Simulation summary

## In2Al6AsPSb6 (Cm), -4.5% biaxial strain in the (001) plane
SOGGA11-X results
calculated lowest direct band-gap energy E$_{dir}$: 1.965 eV

## Li$_{2}$CuAsS$_{4}$ (Pc)
LC-ωPBE results
calculated lowest direct band-gap energy E$_{dir}$: 7.774 eV

## lead diselenide (Pnma)
HSE06 results
calculated lowest direct band-gap energy E$_{dir}$: 0.479 eV

## C$_{6}$H$_{8}$N$_{10}$O$_{10}$ (P$\bar{1}$), -0.8% biaxial strain in the (010) plane
HSE06+D3 results
calculated lowest direct band-gap energy E$_{dir}$: 3.576 eV
total energy per atom referenced to zero strain: 0.312 meV/atom
average of the two in-plane principal stresses (tension taken as positive): -0.259 GPa

## ordered Al$_{0.8}$In$_{0.2}$P$_{0.4}$Sb$_{0.6}$ (Imm2)
revPBE0 results
calculated lowest direct band-gap energy E$_{dir}$: 2.180 eV

## MgSnBr6 (R-3)
PBEsol results
calculated lowest direct band-gap energy E$_{dir}$: 1.151 eV

## ZrSnPtSe6 (P3m1)
r²SCAN+D3(BJ) results
calculated lowest direct band-gap energy E$_{dir}$: 1.064 eV

## C$_{7}$H$_{5}$NO$_{5}$ (P$\bar{1}$), +1.6% biaxial strain in the (100) plane
LDA results
calculated lowest direct band-gap energy E$_{dir}$: 2.498 eV

## BaIn$_{2}$O$_{4}$ (P2$_{1}$/m), +0.8% biaxial strain in the (100) plane
MS-B86bl results
calculated lowest direct band-gap energy E$_{dir}$: 2.595 eV
measured: unstrained BaIn2O4 (monoclinic, P21/c): band gap 2.8 eV (powder, diffuse reflectance)

## TaNbO$_{5}$ (Pm)
r2SCAN results
calculated lowest direct band-gap energy E$_{dir}$: 2.854 eV

## cubic double perovskite strontium aluminum tantalate, +1.5% biaxial strain in the (110) plane, other dimensions held
HSE06 results
calculated lowest direct band-gap energy E$_{dir}$: 4.680 eV
median energy of optical transitions: 10.38 eV

## Bi$_{12}$HfO$_{20}$ (I23), +3.6% biaxial strain in the (001) plane
MGGAC results
calculated lowest direct band-gap energy E$_{dir}$: 3.262 eV

## Si4Ge3Sn (Pmm2)
GW (G0W0@PBE) results
calculated lowest direct band-gap energy E$_{dir}$: 0.868 eV

## ordered MgSe$_{0.125}$Te$_{0.875}$ (Fmm2), +1.5% biaxial strain in the (100) plane
DD-RSH-CAM results
calculated lowest direct band-gap energy E$_{dir}$: 3.342 eV

## AgAlO2 (P63/mmc), +2.25% shear strain between [0001] and [11-20]
r2SCAN results
calculated lowest direct band-gap energy E$_{dir}$: 3.014 eV

## γ-tellurium(IV) oxide (P2$_{1}$2$_{1}$2$_{1}$), +6.75% shear strain between [010] and [100]
TM results
calculated lowest direct band-gap energy E$_{dir}$: 3.361 eV
measured: unstrained TeO2 (alpha-TeO2 (paratellurite), P41212): smallest direct gap 3.79 eV (powder, diffuse reflectance spectroscopy)

## ordered Zr$_{0.75}$Ti$_{0.25}$Se$_{2}$ (Cmmm), +3% uniaxial strain along [010], other dimensions held
sX-LDA results
calculated lowest direct band-gap energy E$_{dir}$: 0.349 eV

## YScC3N6 (Cm)
PBE0 results
calculated lowest direct band-gap energy E$_{dir}$: 4.209 eV
median energy of optical transitions: 8.705 eV

## ordered CdSe$_{0.125}$S$_{0.375}$Te$_{0.5}$ (C2)
PBEsol+D3(BJ) results
calculated lowest direct band-gap energy E$_{dir}$: 0.541 eV

## GaAl$_{2}$B$_{2}$P$_{5}$ (R3m), on the lattice of GaAl2B2As5
HSE06 results
calculated lowest direct band-gap energy E$_{dir}$: 1.568 eV
median energy of optical transitions: 5.483 eV

## B$_{2}$Al$_{4}$As$_{5}$P (P3m1)
LC-ωPBE results
calculated lowest direct band-gap energy E$_{dir}$: 6.076 eV

## Cs3AlF6 (Fm-3m)
PBE0 results
calculated lowest direct band-gap energy E$_{dir}$: 9.194 eV

## BaBi$_{2}$S$_{6}$ (P$\bar{3}$1m)
HISS results
calculated lowest direct band-gap energy E$_{dir}$: 1.195 eV

## Ba3SrGe2O6 (P-3m1), -2% biaxial strain in the (10-10) plane
HSE06 results
calculated lowest direct band-gap energy E$_{dir}$: 3.192 eV
hole effective mass (harmonic mean over directions): 1.033 m₀
total energy per atom referenced to zero strain: 3.570 meV/atom
average of the two in-plane principal stresses (tension taken as positive): -1.849 GPa

## C$_{6}$H$_{10}$O$_{3}$ (P3$_{2}$), at 8 GPa
evGW@r²SCAN results
calculated lowest direct band-gap energy E$_{dir}$: 8.477 eV

## PbGeSeO$_{6}$ (P312), -1.5% uniaxial strain along [0001]
PBEsol results
calculated lowest direct band-gap energy E$_{dir}$: 1.894 eV

## Lu$_{3}$Ta$_{2}$N$_{5}$O$_{2}$ (I4/mmm)
SCAN results
calculated lowest direct band-gap energy E$_{dir}$: 0.748 eV

## calcium indium oxide (R$\bar{3}$m)
rev-vdW-DF2 results
calculated lowest direct band-gap energy E$_{dir}$: 0.706 eV
measured: CaIn2O4 (orthorhombic, Pnma): band gap 3.88 eV (powder, diffuse reflectance)

## Y$_{2}$CI$_{2}$ (P$\bar{3}$m1)
r²SCAN+rVV10 results
calculated lowest direct band-gap energy E$_{dir}$: 1.166 eV

## La$_{3}$AsS$_{3}$ (P2$_{1}$/m)
optB86b-vdW results
calculated lowest direct band-gap energy E$_{dir}$: 0.341 eV

## carbon dioxide (Pbcn), at 1.5 GPa
GW (G0W0@HSE06) results
calculated lowest direct band-gap energy E$_{dir}$: 10.90 eV

## antimony(V) chloride (P2$_{1}$/c)
LDA results
calculated lowest direct band-gap energy E$_{dir}$: 1.403 eV